DFT results

tetragonal Pt$_6$VZr (P4/mmm) by r²SCAN => lattice constant a 3.967 Å, lattice constant c 7.927 Å
cubic LiPd$_2$ (Fd$\bar{3}$m), substitutional Au impurity at the Li site, 1 out of 8 by r²SCAN => lattice constant a 7.338 Å, mean distance from the doped site to its 16 nearest neighbours 3.057 Å, change in volume per atom -0.124 %
tetragonal AgCu$_5$Zn$_4$ (P4/mmm) by GGA-PBEsol => bulk modulus 137 GPa
triclinic ordered In$_{0.2}$Al$_{0.8}$As$_{0.5}$Sb$_{0.5}$ (P1), substitutional Ge impurity at the In site (next to 3 As and 1 Sb), 1 out of 4 by HSE (remark: doubtful: the k-mesh, or the interpolation on it, may be too coarse) => computed widest gap near the Fermi level 0.616 eV
tetragonal AuI$_4$K$_5$ (I4/mmm) by GGA-PBEsol => computed smallest direct gap 3.094 eV
Pd4Cu5 (I4/mmm) by WC => formation energy -0.06 eV/atom
monoclinic Se$_{10}$Sn$_2$Ti$_2$Zr (C2/m), atomically thin sheet, 1-layer-thick film by rev-vdW-DF2 => electron affinity 5.58 eV
tetragonal Ga$_2$GeMgN$_4$ (100) (I$\bar{4}$2m), film thickness 9.2 Å by PET-OMat-S (machine-learned potential) => surface energy 2.85 J/m2
orthorhombic K$_2$LiSb (Cmcm), neutral missing Sb atom, 32-atom simulation cell, with respect to the elemental phases by GGA-PBEsol => formation energy 2.87 eV
monoclinic Al$_3$As$_2$Ga$_3$P$_4$ (Cm), neutral missing P atom (site 2 of 4), 36-atom simulation cell, with respect to the elemental phases by r²SCAN => formation energy 4.47 eV
tetragonal GaNiSc$_2$ (P4/mmm) by DFT-LDA => density of states within about 0.4 eV of the Fermi level 0.670 states/eV per atom
2H beta-GaSe, substitutional Be impurity at the Ga site, dopant: Be, 25% by HLE17 => computed widest gap near the Fermi level 0.962 eV, computed gap between filled and empty levels 0.000 eV [observed: undoped GaSe (P63/mmc): band gap = 2.0 eV]
rhombohedral Ca$_4$In$_3$ (R$\bar{3}$), neutral missing Ca atom (next to 8 Ca and 6 In), 28-site supercell by r²SCAN => mean outward shift of the defect site's first shell of neighbours -0.036 Å, largest shift of a host atom 0.304 Å
trigonal MgS$_4$Se$_2$Zn$_5$ (P3m1), substitutional I impurity at the Se site (next to 3 Mg and 1 Zn), 1 out of 6 by r²SCAN => substitution energy 2.56 eV
hexagonal AlNSiTi (P6$_3$mc) by MACE-MPA-0 (machine-learned potential) (remark: doubtful: it relaxed to a cell whose proportions differ from the given one's by over 8%) => elastic constant C44 11.89 GPa, Poisson's ratio (Hill average) 0.398
tetragonal CaIn$_9$Y$_2$ (P4/mmm), neutral O at an interstitial site, 24-atom simulation cell, with respect to the elemental phases by r²SCAN+rVV10 => formation energy -2.77 eV